* RbSb3O4Cl2 in Amm2, no. 38: G0W0 with spin-orbit coupling computed band gap 3.63 eV
* intermetallic Ti3Nb in Cmcm, no. 63: DFT-r2SCAN computed band gap 0.00 eV; vs experiment: Ti3Nb (phase not stated): band gap 0 eV (a metal, no gap)
* intermetallic Ca2Pd3Ga in R-3m, no. 166: DFT-r2SCAN computed band gap 0.00 eV
* Na2SnOTe in Immm, no. 71: DFT-r2SCAN computed band gap 0.42 eV
* LaTiO3F in Cmc2_1, no. 36: DFT-HSE06 computed band gap 4.71 eV
* alpha-CuGaO2: an optimally tuned hybrid with spin-orbit coupling computed band gap 2.96 eV; vs experiment: band gap 2.55 eV (powder, optical absorption)
* PdPS in P2_1/c, no. 14: DFT-r2SCAN computed band gap 0.48 eV; vs experiment: PdPS (Pbcn): optical gap 1.38 eV (single crystal, 298 K, optical transmission)
* Ti2SnAs (titanium tin arsenide) in P-6m2, no. 187: DFT-PBEsol computed band gap 0.00 eV
* NbVO5 (niobium vanadium oxide) in P2_1/m, no. 11: r2SCAN+D4 computed band gap 2.11 eV
* LiV2O6H in P2/c, no. 13: DFT-HSE06 computed band gap 3.92 eV
* CuCrS2 (copper chromium sulfide) in R3m, no. 160: r2SCAN+rVV10 computed band gap 0.84 eV; vs experiment: CuCrS2 (R3m): band gap 0.83 eV (nanostructure, UV-vis-NIR absorption)
* Rb2Ge2Si2O7 in P-3m1, no. 164: DFT-HSE06 computed band gap 4.57 eV
* NaMgAs (sodium magnesium arsenide) in P4/nmm, no. 129: r2SCAN+rVV10 computed band gap 1.71 eV
* phenacite (Be2SiO4): DFT-HSE06 computed band gap 7.92 eV; vs experiment: band gap 8.5 eV (single crystal, 300 K, estimate from VUV reflection and luminescence excitation spectra)
* TlInSe2 (thallium indium selenide) in I4/mcm, no. 140: HSE06+D3 computed band gap 0.93 eV; vs experiment: band gap 1.2 eV (indirect)
* Mn2O3 (manganese oxide) in R-3, no. 148: DFT-r2SCAN computed band gap 1.07 eV; vs experiment: Mn2O3 (ζ, perovskite, P-1): band gap 0.45 eV (direct)